Computed values

CoB (P213) | PBE | volume: 8.0 Å³/atom; vs experiment: CoB (Pnma): volume 7.86 Å³/atom (diffraction)
Au<sub>3</sub>Be<sub>4</sub>Cu<sub>3</sub>Ir<sub>2</sub> (P4/mmm, No. 123) | r2SCAN | net magnetic moment: 0.00 μB/atom
KNaO (C2/c, No. 15) | PBE | volume: 19.8 Å³/atom
LiNbNi<sub>2</sub>Sb<sub>2</sub> (I-42d, No. 122) | r2SCAN | volume: 17.3 Å³/atom
B<sub>2</sub>Be<sub>3</sub>N<sub>2</sub>O<sub>3</sub> (Cmc2<sub>1</sub>, No. 36) | PBE | formation energy: -2.04 eV/atom
Br<sub>3</sub>Li<sub>2</sub>Rb (Cc, No. 9) | r2SCAN+rVV10 | formation energy: -1.77 eV/atom
Ag<sub>4</sub>O<sub>12</sub>SbTa<sub>3</sub> (R-3, No. 148) | r2SCAN | net magnetic moment: 0.00 μB/atom
AgBi<sub>2</sub>Cs<sub>4</sub>Fr (R-3m, No. 166), temperature: 300, doping: 20 | r2SCAN | complexity factor with 10²⁰ electrons per cm³ at 300 K: 0.7 | ratio of the best axis's peak power factor with electrons at 300 K to the worst axis's at that doping: 1.0 | complexity factor with 10²⁰ holes per cm³ at 300 K: 2.7 | ratio of the best axis's peak power factor with holes at 300 K to the worst axis's at that doping: 3.0